formula & space group & system & functional & remark & result & experimental value \\
\hline
Cu8In2Sb & C2/m & - & SevenNet-0 (machine-learned potential) & doubtful & G_H 14.77 GPa; E_VRH 42.24 GPa; Hill-averaged Poisson ratio 0.430; v_L (polycrystal) 3.745 km s⁻¹; aggregate shear-wave velocity V_S 1.313 km s⁻¹; Debye temperature Θ_D from the average sound velocity 179.6 K & - \\
SrB2PbO6 & R-3 & - & DFT-r2SCAN & - & cell volume per atom 12.7 Å^3/atom & - \\
Nb4Co3Ni3Al2 & Pm & - & DFT-r2SCAN & - & cell volume per atom 13.1 Å^3/atom & - \\
LaCrH6 & R-3m & - & DD-r2SCANH & not the ground state & total magnetic moment per atom 0.38 μB per atom & - \\
KPH & P1 & uniaxial strain ε = -3% along [100] & DFT-PBEsol & - & cell volume per atom 23.2 Å^3/atom & - \\
CdZn4Se3Te2 & Cm & +1.6% biaxial strain in the (001) plane & Stillinger-Weber (force field) & - & cell volume per atom 26.3 Å^3/atom & - \\
Sr2MgPd4Sb3 & P-4m2 & +2.4% biaxial strain in the (100) plane & PET-MAD-S 1.6 (machine-learned potential) & - & total energy per atom referenced to zero strain 10.52 meV atom⁻¹; average in-plane normal stress (+ tensile, − compressive) 2.967 GPa & - \\
HgI & I4/mmm & -2% biaxial strain in the (001) plane & rev-vdW-DF2 & - & cell volume per atom 34.3 Å^3/atom & unstrained HgI (I4/mmm): volume = 34.92 Å³/atom (150 K, diffraction) \\